spinel magnesium gallium oxide / r²SCAN / mass per unit volume: 5.22 g/cm^3 / cohesive energy: 5.05 eV atom⁻¹; vs experiment: density = 5.33 g/cm³ (inverse spinel)
orthorhombic LiZrNbN₃ (010) (Cmcm) / GGA-PBEsol / γ_surf: 0.98 J m-2
TiCo6Ge6 (P6/mmm), (10-11) surface / r²SCAN / E_vac − EF: 4.71 eV
tetragonal CsSi₂P₃ (001) (P4̄m2) / r²SCAN+rVV10 / ionisation energy: 3.66 eV
PdPtIn2 (Fm-3m) / r²SCAN+rVV10 / shear elastic modulus: 34 GPa / E-modulus: 95 GPa
cubic CoRhGa₂ (Fm3̄m) / GGA-PBEsol (remark: the magnetic order is undecided) / magnetic moment per atom: 0.00 μB per atom
Li2TiAs2 (P-3m1) / r²SCAN+rVV10 / mass per unit volume: 4.16 g/cm^3 / decomposition energy (negative if stable): 37 meV per atom / cohesive energy: 3.69 eV atom⁻¹ / total density of states (TDOS) at EF: 0.18 per eV per atom
hexagonal GaAl₆Sb₇ (P6₃) / r²SCAN+rVV10 / theoretical Eg (direct): 1.24 eV
rhombohedral Ag₃Nb₄O₁₂ (R3), neutral vacancy on the O sublattice (V_O), O-rich growth conditions / r²SCAN / ΔEf: 1.15 eV
monoclinic EuZrSi₂O₇ (201̄) (C2) / r²SCAN (remark: may be polar) / γ_surf: 1.17 J m-2
hexagonal calcium monotelluride (101̄0) (P6₃/mmc) / r²SCAN+rVV10 / γ_surf: 0.66 J m-2
tetragonal K₂MgB₄N₄H₂₀ (I4₁/a) / r²SCAN / E_form: -0.45 eV atom⁻¹
triclinic Cs₈PbSn₃Te₁₂ (P1) / HSE06+D3 / mass per unit volume: 5.02 g/cm^3 / decomposition energy (negative if stable): 65 meV per atom
hexagonal Pt₃AgB (P6̄2m) / LDA / magnetic moment per atom: 0.00 μB per atom
Ir9(NH3)2(AsS)9 (P21) / HSE06 / band gap Eg of an isolated single layer at the HSE06 level: 1.05 eV
rhombohedral ScIn₇O₁₂ (R3̄) / HSE06 / theoretical E_gap with SO coupling: 3.06 eV
trigonal La₄Ir₉B₂ (P3̄m1) / r²SCAN+rVV10 / mass per unit volume: 15.12 g/cm^3 / decomposition energy (negative if stable): 7 meV per atom / cohesive energy: 7.28 eV atom⁻¹ / total density of states (TDOS) at EF: 0.34 per eV per atom
monoclinic Co₅Ge (001) (C2/m), slab: large / RPBE / RPBE-calculated oxygen adsorption energy ΔE_O*: 0.92 eV
tetragonal TaNb₂Ni₉ (I4/mmm), slab: large / r²SCAN (remark: +0.04 eV and +0.56 eV on other faces) / r2SCAN-calculated ΔΔE_ads(H − N): 0.85 eV
triclinic CaLa₅Si₁₂ON₂₁ (P1) / HSE06 / theoretical Eg (direct): 4.47 eV / decomposition energy (negative if stable): 17 meV per atom
Ni3Rh3Ge2As2 (Amm2) / r²SCAN / theoretical bandgap: 0.00 eV
tetragonal Li₂SrCaAl₆N₈ (P4₂/m) / an estimate of Ce³⁺'s light (PBEsol ΔSCF and a learned potential's force constants, scaled to measurement) / estimated Ce³⁺ 5d→4f emission energy: 2.03 eV
tetragonal Os₂Al₂Si (I4/mmm) / r²SCAN / E_form: -0.46 eV atom⁻¹
τ7-Fe₂Al₃Si₃ / r²SCAN / magnetic moment per atom: 0.00 μB per atom